## YCrO$_{4}$ (yttrium chromate(V)) (No. 141)
r²SCANh results
theoretical direct gap E$_{g}$^dir: 1.59 eV

## B1 samarium(II) telluride, 4f electrons not frozen in the core, structure relaxed with r2SCAN+U
LC-ωPBE results
theoretical direct gap E$_{g}$^dir: 5.90 eV
observed: band gap = 0.63 eV

## BiCdO2Cl (P21/m), on the r2SCAN+rVV10 structure
QSGW with the vertex results
theoretical direct gap E$_{g}$^dir: 5.27 eV

## carlinite (dithallium sulfide)
BLYP results
theoretical direct gap E$_{g}$^dir: 1.54 eV
observed: band gap = 1.12 eV (anti-CdI2-type superstructure, optical absorption)

## BaCuB2O5 (C2)
BLYP results
theoretical direct gap E$_{g}$^dir: 0.98 eV

## chalcopyrite silver aluminum ditelluride
revPBE+D3 results
theoretical direct gap E$_{g}$^dir: 1.39 eV
observed: band gap = 2.2 eV (chalcopyrite)

## LaCuOTe (lanthanum copper oxytelluride) (No. 129), at the r2SCAN geometry
HSE06 with spin-orbit coupling results
theoretical direct gap E$_{g}$^dir: 1.98 eV
observed: band gap = 2.31 eV (293 K, optical absorption edge)

## beta-AgI (P63mc), on the r2SCAN+rVV10 structure
TASK results
theoretical direct gap E$_{g}$^dir: 2.95 eV
observed: band gap = 2.8 eV (wurtzite, 300 K)

## BaLa$_{2}$ZnO$_{5}$ (No. 140)
r²SCANh results
theoretical direct gap E$_{g}$^dir: 4.76 eV

## α-trizinc diphosphide (No. 137)
SCAN results
theoretical direct gap E$_{g}$^dir: 0.62 eV
observed: band gap = 1.5 eV

## scheelite strontium tungsten oxide (No. 88), at the r2SCAN geometry
G₀W₀@r²SCAN results
theoretical direct gap E$_{g}$^dir: 7.16 eV

## orthorhombic zinc monoantimonide (No. 61), at the r2SCAN geometry
G₀W₀@PBE results
theoretical direct gap E$_{g}$^dir: 0.67 eV

## FeGe(OH)$_{6}$ (No. 1)
r²SCAN results
theoretical direct gap E$_{g}$^dir: 1.21 eV

## Hg7InS6Cl5 (P-1), on the r2SCAN+rVV10 structure
HLE17 results
theoretical direct gap E$_{g}$^dir: 1.97 eV

## InBr$_{3}$ (indium tribromide) (No. 12)
revPBE results
remark: it relaxed far from the starting structure
theoretical direct gap E$_{g}$^dir: 2.76 eV

## rock-salt BaO (Fm-3m), on the r2SCAN structure
B3LYP results
theoretical direct gap E$_{g}$^dir: 3.78 eV
observed: smallest direct gap = 3.98 eV (NaCl type, single crystal, 2 K, direct gap at X point)